DFT results

## trigonal Co3Pd2Ni3 (space group P3m1), Fe substituting for Ni (site 2 of 3), 16.7% Fe
MGGAC results
density of electronic states g(E) within roughly 0.4 eV on either side of the Fermi level: 0.954 states/eV per atom
near-EF spin polarization: -69.55 %
total spin magnetic moment of the cell: 18.8 μ_B
maximum spin magnetic moment on a single atom: 2.976 μ_B

## orthorhombic Sn2GeSi2 (space group Imm2)
r2SCAN meta-GGA results
unit-cell edge length a: 4.183 angstrom
lattice parameter b: 4.203 angstrom
cell parameter along the c axis: 29.80 angstrom

## orthorhombic Mg2Zn5Te7 (space group Imm2), Al substituting for Zn (site 2 of 3), 1 in 10
PET-OMAD-S (machine-learned potential) results
energy of substitution: 0.36 eV

## tetragonal ZrMoAl6 (space group P4/mmm), neutral O interstitial, 32-atom cell
r2SCAN meta-GGA results
largest host-atom relaxation distance: 0.150 angstrom

## triclinic Ag4Al7 (space group P1), neutral Al antisite on the Ag site (site 3 of 4), 33-atom cell, Al-rich
r2SCAN meta-GGA results
ΔEf: 0.16 eV

## cubic Cs3KAu4 (space group Im-3m)
PET-OMAD-S+D3(BJ) (machine-learned potential) results
shear modulus (VRH average): 10.72 GPa
Young's modulus (Voigt–Reuss–Hill average): 27.42 GPa
maximum zone-centre phonon frequency ω_max of the modelled cell: 105.8 1/cm
enthalpy of mixing ΔH_mix from the Pm-3m end members CsAu and KAu: 13.41 meV/atom
Poisson's ratio (Voigt–Reuss–Hill average): 0.279
polycrystalline longitudinal sound velocity: 2.069 km s⁻¹

## Ba3LaIn4 (space group P4/mmm)
r2SCAN meta-GGA results
average volume per atom: 36.7 A^3/atom

## tetragonal TaV2Fe3 (space group P4/mmm), (101) face, 10.7 Å film
r2SCAN meta-GGA results
work function: 3.87 eV

## monoclinic V2CuGa (space group P2_1/m), (010) face, 7.8 Å film
HSE06 hybrid DFT results
remark: doubtful: it includes the strain energy of another functional's geometry
surface energy per unit area: 2.06 J m⁻²

## BaRhAg2In4 (space group R-3m), (11-20) surface, 9.2 Å film
HSE06 hybrid DFT results
work function: 3.64 eV

## orthorhombic Ag2Te3 (space group Immm), (001) face, 14.9 Å film
MS-B86bl results
work function: 4.88 eV

## TaWS3Se (space group P1), Bi substituting for Ta (next to 6 S), 1 in 4
r2SCAN meta-GGA results
density of electronic states g(E) within roughly 0.4 eV on either side of the Fermi level: 0.356 states/eV per atom

## tetragonal Ba4SbTe2Br (space group I4/mmm), (100) face, 3.4 Å film
HSE06 hybrid DFT results
calculated direct band gap: 1.413 eV

## monoclinic BaSbO3 (space group C2/m)
OFR2 results
remark: doubtful: it includes the strain energy of another functional's geometry
ΔEf: -2.12 eV/atom

## monoclinic RbNa4I5 (space group C2/m), (100) face, 13.4 Å film
r2SCAN meta-GGA results
CBM depth below vacuum: 2.21 eV

## TiNbGaC (space group P-6m2)
N12 results
density of electronic states g(E) within roughly 0.4 eV on either side of the Fermi level: 0.345 states/eV per atom

## α-Zr2N2S, (11-20) face, 5.4 Å film
DFT-LDA results
IP: 4.35 eV

## rhombohedral Li2TeI6 (space group R-3)
r2SCAN+rVV10+SOC results
average volume per atom: 34.8 A^3/atom

## orthorhombic LiSrAs (space group Pnma)
r2SCAN meta-GGA results
calculated band gap: 1.51 eV

## orthorhombic Li7AuN2 (space group Cmmm), Si substituting for N, 1 in 12
mBEEF results
remark: doubtful: the moment doesn't fit the electron count, so bands are partly filled on this k-mesh
total spin magnetic moment of the cell: 0.638 μ_B
maximum spin magnetic moment on a single atom: 0.047 μ_B

## orthorhombic Pd3InSn2 (space group Cmcm), (110) face, 12.2 Å film
r2SCAN meta-GGA results
avg. NN distance rNN: 2.692 angstrom
vertical distance between the film's topmost and bottommost nuclei: 10.11 angstrom
minimum nearest-neighbour distance: 2.658 angstrom

## rhombohedral FrCrSe2 (space group R-3m), (11-20) face, 5.8 Å film
r2SCAN meta-GGA results
maximum spin magnetic moment on a single atom: 3.255 μ_B

## orthorhombic Ca2AuN (space group Cmcm)
r2SCAN meta-GGA results
unit-cell edge length a: 3.527 angstrom
lattice parameter b: 18.19 angstrom
cell parameter along the c axis: 4.930 angstrom
measured: a = 3.581, b = 18.064, c = 4.919 Å (diffraction, on the paper's own axes)

## La3SnSb2 (space group Immm), (100) surface, 9.0 Å film
AM05 results
surface energy per unit area: 0.96 J m⁻²